Task: estimate the GGA-PBEsol result for K3NaS2O8 in P-3m1 (at 5 GPa) (remark: without LO-TO splitting).
Answer: highest zone-center phonon 1188 cm⁻¹

Task: estimate the GGA-PBE result for orthorhombic RuB2 (-2.4% uniaxial strain along [100]) (remark: without LO-TO splitting).
Answer: highest zone-center phonon 834 cm⁻¹

Q: What does PET-OMat-S (machine-learned potential) give for cubic double perovskite Sr2ZnWO6 (at 4 GPa) (remark: without LO-TO splitting)?
A: The highest zone-center phonon is 856 cm⁻¹.
When Sr2ZnWO6 (P21/c) at ambient pressure is measured, the highest zone-centre phonon is 855 cm⁻¹ (powder, Raman).

Q: What does PET-OMat-S+D3(BJ) (machine-learned potential) give for Ga4As3P in P-43m, no. 215 (on the lattice of In4As3P) (remark: without LO-TO splitting)?
A: The highest zone-center phonon is 245 cm⁻¹.

Task: estimate the PBE+D3(BJ) result for As4P3Cl3 in Pc, no. 7 (remark: without LO-TO splitting).
Answer: highest zone-center phonon 445 cm⁻¹

Task: estimate the Stillinger-Weber (force field) result for HgZnSSe in Pmm2 (remark: without LO-TO splitting).
Answer: highest zone-center phonon 424 cm⁻¹

Q: What does GGA-PBE give for InGa3Sb4 in R3m, no. 160 (at 2 GPa) (remark: without LO-TO splitting)?
A: The highest zone-center phonon is 217 cm⁻¹.

Q: What does GGA-PBE give for a sheet of CdTiCl6 (+2.4% biaxial strain in its plane) (remark: without LO-TO splitting)?
A: The highest zone-center phonon is 353 cm⁻¹.

Q: What does PET-OMat-S (machine-learned potential) give for PdIn2Cu3Sn2 in Pm (remark: without LO-TO splitting)?
A: The highest zone-center phonon is 193 cm⁻¹.

Task: estimate the GGA-PBEsol result for ScGaN2 in R-3m, no. 166 (remark: without LO-TO splitting).
Answer: highest zone-center phonon 637 cm⁻¹

Task: estimate the PET-MAD-S 1.6 (machine-learned potential) result for BeCd2 in Amm2, no. 38 (remark: without LO-TO splitting).
Answer: highest zone-center phonon 459 cm⁻¹

Q: What does Tersoff (force field) give for 2H-Ge (+2% uniaxial strain along [11-20]) (remark: without LO-TO splitting)?
A: The highest zone-center phonon is 328 cm⁻¹.
When unstrained Ge (4-layer polytype, P63/mmc) is measured, the highest zone-centre phonon is 299 cm⁻¹ (powder, Raman).

Q: What does GGA-PBE give for Zn2SSe in P3m1, no. 156 (+2% uniaxial strain along [11-20]) (remark: without LO-TO splitting)?
A: The highest zone-center phonon is 283 cm⁻¹.

Task: estimate the PBE+D3 result for B1 NaCl (+3% uniaxial strain along [111], other dimensions held) (remark: without LO-TO splitting).
Answer: highest zone-center phonon 139 cm⁻¹
Experimentally, NaCl (Fm-3m) has a highest zone-centre phonon of 164 cm⁻¹ (film, far-infrared transmission).

Q: What does GGA-PBEsol give for Cd2ZnS2Se in Imm2, no. 44 (-2.4% uniaxial strain along [010]) (remark: without LO-TO splitting)?
A: The highest zone-center phonon is 313 cm⁻¹.

Task: estimate the rev-vdW-DF2 result for Al2PAs in P-4m2, no. 115 (remark: without LO-TO splitting).
Answer: highest zone-center phonon 404 cm⁻¹